Calculated properties

Q: What does PBE+U give for orthorhombic Ba4Co2Sb2O9 [Fmmm, no. 69]?
A: The ΔE_f is -2.15 eV/atom.

Task: estimate the PET-OMAD-S (machine-learned potential) result for rhombohedral strontium zirconate [R3m, no. 160].
Answer: V/N 14.1 A^3/atom
As measured, SrZrO3 (Pnma) has a volume of 13.79 Å³/atom (diffraction).

Q: What does MACE-MPA-0 (machine-learned potential) give for TaSnC2 [P-4m2]?
A: The isotropic shear modulus μ (Hill approximation) is 35.55 GPa, the modulus of elasticity (Hill average) is 96.61 GPa, the elastic constant C11 is 189.0 GPa, the elastic constant C12 is 75.78 GPa, the elastic constant C13 is 92.54 GPa and the elastic constant C33 is 136.1 GPa.

Task: estimate the PET-OMAD-S (machine-learned potential) result for trigonal PbHgSeTe [P3m1, no. 156].
Answer: V/N 35.9 A^3/atom

Q: What does DFT (PBEsol) give for Fe2Co2BC [Pm] (+3% uniaxial strain along [100])?
A: The a is 4.486 Å, the lattice parameter b is 2.815 Å, the lattice constant c is 4.399 Å, the calculated density is 7.544 g/cm3, the mean nearest-neighbour distance is 1.890 Å and the minimum first-shell coordination distance d_min of C is 1.867 Å.

Q: What does PBE+D3(BJ) give for orthorhombic SiC3 [Imm2, no. 44]?
A: The conduction-band effective mass is 0.41 m_e.

Q: What does HSE06@PBE give for tetragonal Sr3Hf2ZrO9 [P4/mmm, no. 123] (-3% biaxial strain parallel to (001))?
A: The calculated minimum vertical band gap is 5.648 eV.

Task: estimate the vdW-DF-cx result for an atomically thin sheet of HfZrTiSe6 (biaxially strained in plane by -2.4%).
Answer: work function φ 5.38 eV

Task: estimate the PBE+U result for orthorhombic SrCdNi4O8 [Imm2, no. 44].
Answer: ΔE_f -1.21 eV/atom

Task: estimate the DFT-LDA result for hexagonal Ga2B2N3As [P-6m2, no. 187] (at the lattice parameters of Al2B2N3As).
Answer: conduction-band effective mass 0.15 m_e

Q: What does DFT (r2SCAN) give for spinel nickel germanate ((001)-plane biaxial strain: +1.5%, cell clamped out of plane)?
A: The conduction-band effective mass is 0.34 m_e.

Task: estimate the DFT (r2SCAN) result for monoclinic TaNbO4 [P2_1/c, no. 14] (uniaxial strain ∥ [100]: -1.5%).
Answer: V/N 11.7 A^3/atom

Q: What does DFT (PBE) give for trigonal NbAlN2 [P3m1, no. 156]?
A: The density of states within about 0.2 eV of the Fermi energy is 0.444 states/eV per atom, the avg. Fermi velocity v_F is 3.059 10⁵ m/s, the polarization-averaged intraband plasma energy is 3.160 eV, the unscreened plasma energy in the basal plane is 3.210 eV, the c-axis Drude plasma frequency is 3.057 eV and the direction-averaged ρλ is 16.75 10⁻¹⁶ Ω m².

Q: What does vdW-DF-cx give for orthorhombic magnesium germanium nitride?
A: The conduction-band effective mass is 0.23 m_e.

Q: What does DFT (PBE) give for tetragonal WMoO6 [P4/mmm, no. 123]?
A: The lowest optical phonon frequency at Γ (imaginary shown as negative) is -329.8 cm⁻¹.

Q: What does rev-vdW-DF2 give for trigonal ZrPtS4 [P-3m1, no. 164]?
A: The calculated density is 5.617 g/cm3, the mean nearest-neighbour distance is 2.483 Å, the a is 3.604 Å, the lattice constant c is 10.90 Å and the average distance from the Zr site to its 6 nearest neighbors is 2.557 Å.

Task: estimate the DFT-LDA result for orthorhombic YAgSTe [Pmm2, no. 25] (+2% biaxial strain parallel to (001)).
Answer: V/N 24.2 A^3/atom

Q: What does MACE-MPA-0 (machine-learned potential) give for cubic VMnNiSi [F-43m, no. 216] (at a pressure of 16 GPa)?
A: The V/N is 10.6 A^3/atom.

Task: estimate the TPSS result for wurtzite copper(I) iodide.
Answer: calculated electronic band gap 1.45 eV
As measured, CuI (F-43m) has a band gap of 3.12 eV.

Task: estimate the DFT (PBEsol) result for monoclinic MgCdZn2Te4 [Pm, no. 6].
Answer: lowest optical phonon frequency at Γ (imaginary shown as negative) 29.10 cm⁻¹

Q: What does DFT (r2SCAN) give for orthorhombic Pb2SbTaO6 [Amm2, no. 38] (remark: doubtful: it includes the strain energy of another functional's geometry)?
A: The ΔE_f is -1.87 eV/atom.

Task: estimate the WC result for Ti3VO8 [Immm].
Answer: largest atomic spin magnetic moment 0.700 Bohr magnetons

Q: What does PW91 give for PbSnO3 [Pm-3m] (at 10 GPa)?
A: The V/N is 13.1 A^3/atom.
In experiments on PbSnO3 (Fd-3m) at ambient pressure, the volume is 15.39 Å³/atom (diffraction).

Task: estimate the EAM (force field) result for hcp aluminum.
Answer: V/N 17.0 A^3/atom
Measurements on Al (Fm-3m) find a volume of 16.60 Å³/atom (diffraction).

Q: What does DFT (PBEsol) give for orthorhombic Ga2AlN3 [Immm, no. 71]?
A: The lowest optical phonon frequency at Γ (imaginary shown as negative) is 163.1 cm⁻¹ and the average ε_∞ is 6.939.

Q: What does DFT (PBE) give for tetragonal PdCuAl4 [P4/mmm, no. 123]?
A: The V/N is 17.0 A^3/atom.

Q: What does PBE+D3(BJ) give for SnPtS4 [P2/m] (-1% biaxial strain in the (100) plane)?
A: The V/N is 20.0 A^3/atom.

Task: estimate the DFT (PBEsol) result for NbMoN2 [Cm] (-1% biaxial strain in the (001) plane).
Answer: V/N 10.0 A^3/atom

Task: estimate the rSCAN result for Ge4SSe3 [Pm] (+3.6% biaxial strain in the (001) plane).
Answer: conduction-band effective mass 0.28 m_e

Q: What does DFT (PBE) give for orthorhombic Ag2InGaTe4 [Ama2, no. 40] (-1% biaxial strain parallel to (001))?
A: The V/N is 33.4 A^3/atom.

Q: What does DFT (PBEsol) give for hexagonal NbMo3N4 [P-6m2, no. 187] (P-6m2 ordering, 6% unlike pairs) (remark: doubtful: it includes the strain energy of another functional's geometry)?
A: The ΔE_f is -0.79 eV/atom.

Q: What does MACE-MPA-0 (machine-learned potential) give for TaNbC2 [P-6m2]?
A: The incompressibility is 285 GPa.